DFT results

crystal	symmetry	experimental value	functional	V/N [Å3/atom]
Zr5Ru3	P4/mmm, tetragonal	-	r²SCAN	19
SiO2	P-3m1, trigonal	SiO2 (P3221): volume = 13.03 Å³/atom (diffraction)	rev-vdW-DF2	10